First-principles data

Formula  Space group  System  Theory  Remark  Result  experiment
silver ruthenium silicide AgRu3Si2  P6/mmm  -  SevenNet-l3i5 (machine-learned potential)  -  bulk modulus K 195 GPa  -
Pd3AuCu4  Pmm2  -3% uniaxial strain along [001]  PBEsol  doubtful  mean transverse strain ε_trans 1.071 %  -
Hg2SeTe  R3m  -  r2SCAN  -  elastic constant C44 11.42 GPa; Voigt-Reuss-Hill Poisson ratio ν_VRH 0.365; longitudinal sound velocity vl (polycrystalline) 2.819 km/s; polycrystalline shear wave velocity 1.302 km/s; Debye characteristic temperature from elastic data 136.8 K  -
rhombohedral Bi  R-3m  -  SevenNet-l3i5 (machine-learned potential)  -  volume per atom 37 Å3/atom  volume 35.07 Å³/atom (78 K, diffraction)
selenium (Se)  Pbam  -  LDA  -  volume per atom 22 Å3/atom  Se (P21/c): volume 29.81 Å³/atom (299 K, diffraction)
sulvanite-type copper tantalum telluride  -  -  PBE  -  volume per atom 27 Å3/atom  -
lutetium sulfide (Lu2S3)  R-3c  +1% uniaxial strain parallel to [11-20]  SevenNet-0 (machine-learned potential)  -  energy difference ΔE with respect to the unstrained lattice 0.472 meV atom⁻¹; axial stress under uniaxial loading (tensile positive) 0.642 GPa  -
mercury (Hg)  P6/mmm  -1.6% uniaxial strain parallel to [0001]  LDA  -  avg. Fermi velocity vF 10.58 10⁵ m/s  -
hafnium tantalum niobium nitride HfTaNbN3  P3m1  -  PBEsol  -  formation energy per atom -1.4 eV per atom  -
3R graphite (carbon)  -  +1.5% (0001) biaxial strain, out-of-plane dimension fixed  GFN1-xTB (tight binding)  -  lowest q = 0 optical phonon frequency ν_opt (minus sign if imaginary) 779.0 cm⁻¹  -
intermetallic InGa  R-3m  -  PBEsol  doubtful  electronic density of states near the Fermi level (within about 0.2 eV) 0.364 states/eV per atom; avg. Fermi velocity vF 13.98 10⁵ m/s  -
barium nickel tin oxide Ba5NiSn3O12  P31m  -  PBE+U  -  formation energy per atom -2.5 eV per atom  -
cobalt lead hydride CoPbH3  Cmcm  -  rev-vdW-DF2  -  formation energy per atom 0.2 eV per atom  -
Al3N2P  Imm2  -  PBE  -  lowest q = 0 optical phonon frequency ν_opt (minus sign if imaginary) 168.6 cm⁻¹  -
indium gallium aluminum phosphide In3GaAlP5  Cm  -  revPBE+D3(BJ)  -  calculated VBM–CBM gap 1.0 eV  -
indium gallium aluminum oxide InGa2AlO6  R3  ordered, space group R3, 77% unlike pairs  PBE  -  ΔE relative to the R3 ordered structure (54% unlike pairs) 10.05 meV atom⁻¹  -
cuprite (cuprous oxide)  -  -1.5% uniaxial strain parallel to [111]  PBEsol  without LO-TO splitting  maximum zone-center phonon frequency (no LO-TO splitting) 656 cm⁻¹  unstrained Cu2O (cuprite, Pn-3m): highest zone-centre phonon 605 cm⁻¹ (single crystal, infrared reflectance with Kramers-Kronig transformation)
O3-NaScO2  R-3m  -  PBEsol  -  unit-cell edge length a 3.150 Å; unit-cell edge length c 16.23 Å; ρ_calc 3.570 g/cc; mean nearest-neighbour (NN) spacing 2.201 Å  a = 3.166, c = 16.27 Å (diffraction)
magnesium metagermanate (MgGeO3)  R32  -  PBE  -  bulk modulus K 171 GPa  MgGeO3 (R-3): bulk modulus 180 GPa (single crystal, high-pressure single-crystal X-ray diffraction)
ZrTiS4  P-3m1  -  SevenNet-l3i5+D3(BJ) (machine-learned potential)  -  volume per atom 20 Å3/atom  -
zinc blende SiGe  F-43m  ε = +2% along [111], all other strain components zero  LDA  without LO-TO splitting  maximum zone-center phonon frequency (no LO-TO splitting) 411 cm⁻¹  Si0.5Ge0.5 (diamond-type random alloy, Fd-3m): highest zone-centre phonon 490 cm⁻¹ (film, 300 K, Raman scattering)
intermetallic NbGaBi  Cc  -  PBE  -  electronic density of states near the Fermi level (within about 0.4 eV) 0.576 states/eV per atom  -
intermetallic In2Cu  P4/mmm  pressurized to 20 GPa  PBE+D3(BJ)  doubtful  avg. Fermi velocity vF 11.46 10⁵ m/s  -
ruthenium cobalt silicide RuCo3Si8  C2/m  pressurized to 5 GPa  PBE  -  unit-cell edge length a 12.67 Å; lattice parameter b 3.776 Å; unit-cell edge length c 6.655 Å; ρ_calc 5.296 g/cc; mean nearest-neighbour (NN) spacing 2.310 Å; shortest Ru–X distance (X in the first shell) 2.418 Å  -